When rock-salt InTe is calculated with GGA-PBEsol, the volume is 29.2 Å³/atom. In experiments on it, the volume is 29.22 Å³/atom (diffraction). When NaAs3 (R-3m) is calculated with GGA-PBEsol, the volume is 33.1 Å³/atom. We ran r²SCAN on AlNbC2 (P-6m2) and found that its resistivity times mean free path, ρλ (in the basal plane) is 39.38 10⁻¹⁶ Ω m², its resistivity times mean free path, ρλ (along c) is 53.89 10⁻¹⁶ Ω m², its Poisson's ratio (Hill average) is 0.255, its longitudinal speed of sound in a polycrystal is 8.534 km/s, its transverse speed of sound in a polycrystal is 4.893 km/s and its elastic Debye temperature is 733.5 K. When MgGeO2 (R-3m) (on the lattice of MgGeN2) is calculated with GGA-PBE, the calculated smallest direct gap is 1.641 eV.